First-principles data

Q: What does DFT-r2SCAN give for CPbTi₂ (No. 194)?
A: The calculated VBM–CBM gap is 0.00 eV.

Task: estimate the DFT-HSE06 result for Ca₁₆F₇N₈Te (No. 2).
Answer: calculated VBM–CBM gap 0.98 eV

Q: What does DFT-HSE06 give for Cd₅S₄Te (No. 8)?
A: The calculated VBM–CBM gap is 1.26 eV.
In experiments on CdS0.8Te0.2 (alloy, wurtzite, P63mc), the optical gap is 2.0 eV (film, direct allowed transition, optical transmission).

Task: estimate the DFT-HSE06 result for Hg₃S₂Se (No. 5).
Answer: calculated VBM–CBM gap 1.80 eV

Task: estimate the G0W0 with spin-orbit coupling result for Ag₂CdS₃SiTe (No. 8).
Answer: calculated VBM–CBM gap 1.66 eV

Q: What does G0W0 with spin-orbit coupling give for Be₂CdS₃ (No. 43)?
A: The calculated VBM–CBM gap is 4.56 eV.

Q: What does DFT-HSE06 give for 1T-ZrS2 (P-3m1)?
A: The calculated VBM–CBM gap is 1.75 eV.
Experimentally, it has a band gap of 1.82 eV.

Task: estimate the r²SCAN+rVV10 result for MoO₅Pb₂ (No. 12).
Answer: calculated VBM–CBM gap 2.93 eV
Experimentally, it has a band gap of 4.25 eV (single crystal, optical absorption edge).

Q: What does r²SCANh give for Li2SrSnTe4 (I-42m)?
A: The calculated VBM–CBM gap is 1.30 eV.

Q: What does DD-r²SCANH with spin-orbit coupling give for Bi8VSb7O32 (P-1)?
A: The calculated VBM–CBM gap is 3.46 eV.

Q: What does DFT-r2SCAN give for La3DyC8 (P4/mmm) (remark: 4f levels left out)?
A: The calculated VBM–CBM gap is 0.00 eV.

Task: estimate the DFT-HSE06 result for HfIn₃₁S₃₂Te₁₆ (No. 1).
Answer: calculated VBM–CBM gap 0.66 eV

Q: What does DFT-r2SCAN give for CaZr4O9 (C2/m)?
A: The calculated VBM–CBM gap is 2.38 eV.

Task: estimate the r²SCAN+D4 result for SSb₂Se₂ (No. 62).
Answer: calculated VBM–CBM gap 1.28 eV
Measurements on SSb2Se2 (alloy, Pnma) find a band gap of 1.25 eV (nanostructure, optical absorption).

Task: estimate the r²SCAN+U+rVV10 result for Mn₂O₈Ti₃ (No. 12).
Answer: calculated VBM–CBM gap 2.17 eV

Q: What does DFT-HSE06 give for SnTe (No. 62)?
A: The calculated VBM–CBM gap is 0.28 eV.
In the lab, SnTe (rock salt) shows a band gap of 0.18 eV (300 K, direct).

Task: estimate the DFT-HSE06 result for AlSc₂Se (No. 63).
Answer: calculated VBM–CBM gap 0.00 eV

Q: What does DFT-HSE06 give for Al₇O₄₈TcW₁₂ (No. 1)?
A: The calculated VBM–CBM gap is 1.86 eV.

Task: estimate the DFT-HSE06 result for Sr2FeWO6 (P21/c).
Answer: calculated VBM–CBM gap 0.81 eV

Task: estimate the DFT-HSE06 result for Ag₄Bi₂O₅ (No. 52).
Answer: calculated VBM–CBM gap 2.84 eV

Task: estimate the DFT-HSE06 result for InO₃Y (No. 148).
Answer: calculated VBM–CBM gap 4.61 eV
As measured, InO3Y (P63cm) has a band gap of 3.8 eV (powder, diffuse reflectance edge).

Q: What does DFT-HSE06 give for Ba₈La₁₅O₃₂Ti (No. 12)?
A: The calculated VBM–CBM gap is 2.07 eV.

Q: What does DFT-r2SCAN give for Sr4CaPd2Sb (I4/mcm) (no spin)?
A: The calculated VBM–CBM gap is 0.00 eV.

Q: What does DFT-HSE06 give for BaGa₂Mg₂N₄ (No. 83)?
A: The calculated VBM–CBM gap is 2.86 eV.

Q: What does r²SCANh give for Ca8Zn7SnO16 (Cm)?
A: The calculated VBM–CBM gap is 2.13 eV.

Task: estimate the DFT-HSE06 result for Mg₂O₈Ti₃ (No. 186).
Answer: calculated VBM–CBM gap 4.40 eV

Q: What does DD-r²SCANH with spin-orbit coupling give for CsPt₂Se₃ (No. 166)?
A: The calculated VBM–CBM gap is 1.65 eV.

Task: estimate the r²SCAN+rVV10 result for alpha-BaF₆Zr.
Answer: calculated VBM–CBM gap 7.21 eV

Task: estimate the G0W0 with spin-orbit coupling result for GeSe₄Sr₂ (No. 11).
Answer: calculated VBM–CBM gap 2.87 eV
Measurements on GeSe4Sr2 (Ama2) find a band gap of 2.0 eV (optical).

Q: What does HSEsol give for Ag₂SSnTe₃Zn (No. 8)?
A: The calculated VBM–CBM gap is 0.46 eV.

Task: estimate the DFT-HSE06 result for weberite-type La3TaO7 (Cmcm).
Answer: calculated VBM–CBM gap 4.99 eV
Experiment gives it a band gap of 4.6 eV (orthorhombic weberite).

Task: estimate the r²SCANh result for Bi₁₂InO₄₈Sc₁₁ (No. 5).
Answer: calculated VBM–CBM gap 2.42 eV